DFT results

Cl$_5$In$_3$Mn (space group I4/mcm) / HSE / calculated band gap: 2.51 eV
Sr2RhTiO6 (space group Fm-3m) / HSE / calculated band gap: 0.00 eV
Am$_3$O$_7$Sb (space group P$\bar{1}$) / r²SCAN / calculated band gap: 0.12 eV
GePdTe (space group F$\bar{4}$3m) / HSE / calculated band gap: 0.00 eV
GaInO$_5$Zn$_2$ (space group P6$_3$/mmc) / HSE / calculated band gap: 3.06 eV [experiment: band gap 3.16 eV (powder, diffuse reflectance)]
F$_4$Np (space group C2/c) / HSE / calculated band gap: 3.88 eV
Cu$_2$O$_5$S (space group C2/m) / HSE / calculated band gap: 3.48 eV
Na$_2$Pb$_3$Se$_6$U (space group C2/m) / HSE / calculated band gap: 1.95 eV
MnCmSe3 (space group Cmcm) / HSE / calculated band gap: 0.00 eV
AgSbSr (space group P$\bar{6}$2m) / HSE / calculated band gap: 0.00 eV
PuZrF7 (space group P21) / HSE / calculated band gap: 3.62 eV
Ag$_2$EuF$_2$S$_2$Sr (space group P4mm) / HSE / calculated band gap: 1.03 eV
Ca$_2$CrN$_3$ (space group C2/c) / HSE / calculated band gap: 1.37 eV
C16H18N4Na2O12V2 (space group P-1) / HSE / calculated band gap: 2.42 eV
AgCo$_2$CuF$_8$ (space group Cmmm) / r²SCAN+U / calculated band gap: 0.00 eV
Ba$_2$KNpO$_5$ (space group Immm) / HSE / calculated band gap: 2.99 eV